## Zr3Nb2Si3B [P63/mcm], (10-10) surface
r²SCAN results
surface formation energy: 2.1 J m⁻²

## nickeline (NiAs) [P6₃/mmc], (112̄0) surface, NSP calculation
GGA-PBE results
vacuum work function: 4.8 eV

## MgSnO₃ [Pnma]
HSE results
computed bandgap: 4.0 eV
experiment: MgSnO3 (phase not stated): optical gap = 3.38 eV (film, direct allowed, spray-deposited from 1:1 Mg:Sn solution, annealed at 500 C, Tauc plot)

## lone Ga in Y2O3 at Δμ(O) = −2 eV
VASP (PBEsol, Makov-Payne) results
remark: Fermi level 2 eV below the conduction edge
E_form: 1.03 eV

## 4H-SiC, doped with 10^18.5 cm⁻³ Al, grown at 1900 °C with anion share 1
VASP (PBEsol with hybrid band edges) results
base-10 logarithm of the hole concentration per cm³: 16.24
base-10 logarithm of the compensating charge per cubic centimeter: 14.42
supersaturation in energy terms: -1.10 eV

## ThNiSb [F4̄3m]
r²SCAN results
computed bandgap: 0.0 eV

## Tl knocked out of GaSb at +0.3% strain
PBEsol with the dimer method results
recombination barrier: 0.569 eV

## SmPd₂Pb [Fm3̄m]
r²SCAN results
formation energy: -0.7 eV per atom

## methoxytrimethylsilane at 220 °C
Our DFT code (PBE-D3) results
transition-state energy on oxide: 0.86 eV
ΔE_rxn on oxide: -0.26 eV
log₁₀(selectivity for oxide): 2.48
log10 of the exposure required to coat the hole, in Pa·s: 11.7
log10(coated area/total area) for the slower surface: -2.00

## YIr₂B₂ [Fddd]
r²SCAN results
average volume per atom: 15 Å³ per atom
experiment: volume = 14.40 Å³/atom (diffraction)

## Ge: the Ge(001) surface with 3 O and 1 P added, structure 5fb7a3
Our DFT code (PBEsol) results
total energy change from the initial state: -4.07 eV

## EuNiGe₂ [Cmcm]
r²SCAN results
maximum magnetic moment on an individual atom: 6.72 μ_B
magnetic polarization J: 0.00 T
magnitude of the spin polarization at the Fermi level: 0.0 %
energy gain of the FM state over the most stable alternative spin configuration: -18 meV per magnetic atom